compound  space group  system  functional  remark  result  observed
AgZnPS2O2  C2  -  LAK  -  E_form -1.26 eV per atom  -
InGa4N2As3  R3m  [11-20] axis strained uniaxially by -2.4%  PBEsol  -  V/N 18.7 Å^3/atom  -
cotunnite (PbCl2)  Pnma  -  r2SCAN  -  V/N 26.7 Å^3/atom  volume 25.91 Å³/atom (diffraction)
Pt4NiGa  Cmmm  FM state  r2SCAN  -  electronic density of states near the Fermi level (within about 0.4 eV) 0.616 states/eV per atom; spin polarisation near the Fermi level -25.77 %; largest atomic spin magnetic moment 0.859 Bohr magnetons  -
Ga2Te2S3  C2/m  -  PBEsol+D3  doubtful: it relaxed to a cell whose proportions differ from the given one's by over 8%  V/N 24.2 Å^3/atom  -
Ag5Al3  P3m1  -  EAM (force field)  -  C44 20.40 GPa; Poisson's ratio from the Hill-averaged bulk and shear moduli 0.367; aggregate compressional wave velocity VP 4.207 km s⁻¹; polycrystalline transverse sound velocity 1.927 km s⁻¹; Debye temperature (elastic) 251.9 K  -
Pb2Cd2SnSe5  P-1  -  r2SCAN  -  effective mass of electrons 0.31 m0  -
LiSbS2  Pnma  -  LDA  doubtful: it includes the strain energy of another functional's geometry  E_form -0.78 eV per atom  -
LaInCaTe3  Cmcm  -  BEEF-vdW  -  effective mass of electrons 0.40 m0  -
NiFe3  R-3m  -  LAK  -  net magnetization 2.24 μB per atom  -
LaPt3  Pm-3m  -  r2SCAN  -  C44 60.40 GPa; Poisson's ratio from the Hill-averaged bulk and shear moduli 0.350; aggregate compressional wave velocity VP 3.760 km s⁻¹; polycrystalline transverse sound velocity 1.805 km s⁻¹; Debye temperature (elastic) 227.6 K  -
Hf2Zr2S5Se3  Pm  +3% [100]/[010] shear strain  r²SCAN+D3(BJ)  -  average nearest-neighbor distance ⟨dNN⟩ 2.566 Å; d_min(S–first shell) 2.523 Å; maximum distance from S to its first-shell neighbors 2.583 Å  -
VMo3SSe7  Pm  -  PET-MAD-S 1.6 (machine-learned potential)  doubtful: it includes the strain energy of another functional's geometry  E_form -0.79 eV per atom  -
Ir5CoAl4  P4/mmm  -1% isotropic strain within the (001) plane  MACE-MPA-0 (machine-learned potential)  -  V/N 13.4 Å^3/atom  -
Cu2GeS3 (copper germanium sulfide)  Imm2  +1.5% isotropic strain within the (100) plane  r2SCAN  -  a 3.697 Å; cell length b 11.27 Å; c-axis length 5.356 Å; crystal density 4.404 g/cm3; average nearest-neighbor distance ⟨dNN⟩ 2.260 Å; d_min(Ge–first shell) 2.221 Å  unstrained Cu2GeS3 (cubic, F-43m): density 4.45 g/cm³ (experimental, not X-ray)
Mn2C  Pnnm  [010] axis strained uniaxially by +0.8%  PBEsol  -  net magnetization 1.01 μB per atom  -
InVO4 (indium vanadate)  I41/a  +3% [100]/[001] shear strain  PBEsol  -  ΔE vs. the undeformed cell 0.909 meV per atom; shearing stress (τ) 0.900 GPa  -
D022 vanadium trialuminide  -  +3.6% [100]/[001] shear strain  r²SCAN+rVV10  -  electronic density of states near the Fermi level (within about 0.2 eV) 0.214 states/eV per atom; ⟨vF⟩ 2.036 10⁵ m/s; ΔE vs. the undeformed cell 6.844 meV per atom; shearing stress (τ) 4.258 GPa  -
SmFe2C2  I4/mmm  -  PBEsol  without LO-TO splitting  maximum zone-center phonon frequency (no LO-TO splitting) 620 cm-1  -
Ni2AgCu3  P4/mmm  -  r2SCAN  -  V/N 12.0 Å^3/atom  -
SO2 (sulfur dioxide)  Aea2  [010] axis strained uniaxially by +2%  HSE06+D3  -  a 6.054 Å; cell length b 6.074 Å; c-axis length 6.261 Å; crystal density 1.848 g/cm3; average nearest-neighbor distance ⟨dNN⟩ 1.423 Å; d_min(S–first shell) 1.423 Å  SO2 (Aea2): a = 6.07, b = 5.94, c = 6.14 Å (143 K, diffraction, on the paper's own axes); unstrained SO2 (phase not stated): density 1.928 g/cm³ (82 K)
CoAg  R-3m  +0.8% isotropic strain within the (0001) plane  r2SCAN  -  net magnetization 0.94 μB per atom  -
AgAlSTe  I212121  -  PBEsol  -  V/N 24.9 Å^3/atom  -
As2S2Se  R3m  +1% isotropic strain within the (0001) plane  SevenNet-0+D3(BJ) (machine-learned potential)  -  V/N 21.3 Å^3/atom  -